Simulation summary

Crystal	Space group	Method	Zero-point volume expansion [% of volume]	300 K volume [Å^3/atom]	Density at 300 K [g/cc]	Bulk modulus without zero-point or thermal effects [GPa]	Bulk modulus at 0 K [GPa]	Bulk modulus at 300 K [GPa]	observed
beta-V₃S	-	DFT-r2SCAN	0.53	12.56	6.11	213	208	205	V3S (I-42m): volume 12.86 Å³/atom (diffraction)
Ni₂Zn₃Ge	Fd3̄m	DFT-r2SCAN	0.56	13.17	8.12	140	137	131	density 7.96 g/cm³ (Ni2SiZn3 type, X-ray density, X-ray diffraction)
LaPtGe	I4₁md	DFT-r2SCAN	0.26	23.27	9.67	107	106	103	bulk modulus 144 GPa (tetragonal, non-centrosymmetric ordered alpha-ThSi2 type, 300 K, high-pressure synchrotron powder XRD)
L12 NiPt3	Pm-3m	DFT-r2SCAN	0.32	14.43	18.52	251	247	238	-
WRu₃	P6̄m2	DFT-r2SCAN	0.26	14.22	14.21	325	322	316	-
L12 Fe₃Ge	-	DFT-r2SCAN	0.54	12.44	8.02	159	156	151	Fe3Ge (P63/mmc): volume 12.21 Å³/atom (diffraction)
ZrTiN2	P4/mmm	DFT-r2SCAN	0.66	11.04	6.28	270	264	260	-
WTe2	Pmn21	r²SCAN+rVV10	0.17	26.51	9.17	30	29	28	density 9.43 g/cm³ (orthorhombic, 298 K)
Mg₂Rh	I4/mmm	DFT-r2SCAN	0.63	17.09	4.91	62	60	58	-
AlB2-type tantalum diboride	-	DFT-r2SCAN	0.76	9.22	12.16	314	306	302	volume 8.98 Å³/atom (diffraction), density 12.6 g/cm³ (AlB2 type, X-ray), bulk modulus 336.3 GPa (AlB2-type hexagonal, powder, equation of state from high-pressure X-ray diffraction)
SrRu4Sb12	Im-3	DFT-r2SCAN	0.31	24.30	7.85	100	98	96	-
Cu2CdGeTe4	I-42m	r²SCAN+rVV10	0.37	28.43	6.00	54	53	52	density 6.12 g/cm³ (stannite, 300 K, X-ray)
Ti₈ON₇	Fm3̄m	DFT-r2SCAN	0.72	9.63	5.35	282	275	272	-
BiNiSe	P2₁3	DFT-r2SCAN	0.40	20.29	9.46	89	88	85	-
CrNb4S8	P63/mmc	DFT-r2SCAN	0.55	18.19	4.78	79	77	75	-
Ti₅B₆	Cmmm	DFT-r2SCAN	0.80	10.11	4.54	224	218	216	-